| formula | symmetry | case | method | remark | result | lab value |
|---|---|---|---|---|---|---|
| Pt$_{2}$S$_{4}$Se$_{2}$Sn | P3m1, #156 | ε_[1$\bar{1}$00] = -3%, uniaxial | r2SCAN+D3(BJ) | without LO-TO splitting | top zone-centre optical mode 352 1/cm | - |
| Hg$_{2}$Sn$_{2}$Sr | I4/mmm, #139 | - | r²SCAN | - | cell volume per atom 28.5 A^3/atom | - |
| AgAlSe2 | P-4m2 | -1.5% biaxial strain in the (001) plane | PBEsol+D3(BJ) | - | cell volume per atom 23.1 A^3/atom | unstrained AgAlSe2 (I-42d): volume 23.83 Å³/atom (diffraction) |
| Si$_{4}$TaTi$_{3}$ | Pmm2, #25 | - | PET-OMat-S (machine-learned potential) | - | bulk modulus B 145 GPa | - |
| Ag2CaO4 | I41/a | - | PBEsol | - | cell volume per atom 12.5 A^3/atom | - |
| TiMo3Se2Te6 | P3m1 | -1% uniaxial strain along [1-100] | optB88-vdW | - | mean density of states in a window of roughly ±0.4 eV centred on E$_{F}$ 0.342 states/eV per atom | - |
| Co$_{2}$In$_{2}$Sr | I4/mmm, #139 | - | LDA | - | formation energy from the elements 0.02 eV per atom | - |
| CPbSi$_{4}$ | Imm2, #44 | - | HSE06 | - | mean density of states in a window of roughly ±0.2 eV centred on E$_{F}$ 0.228 states/eV per atom | - |
| Ag$_{2}$MgS$_{3}$SeSn | Cm, #8 | - | r²SCAN | - | average Mg-site bond length (4 nearest neighbors) 2.503 angstrom | - |
| BeCaN$_{4}$Si$_{2}$ | I$\bar{4}$, #82 | - | PBEsol | without LO-TO splitting | top zone-centre optical mode 876 1/cm | - |
| ω-Nb | - | ε_[1$\bar{1}$00] = -1.5%, uniaxial | PET-OMAD-S (machine-learned potential) | - | cell volume per atom 17.8 A^3/atom | unstrained Nb (Im-3m): volume 17.98 Å³/atom (diffraction) |
| CaO$_{8}$Zn$_{7}$ | P3m1, #156 | (10$\bar{1}$0) plane strained biaxially by +1.5% | r²SCAN | - | static dielectric constant κ 9.2 | - |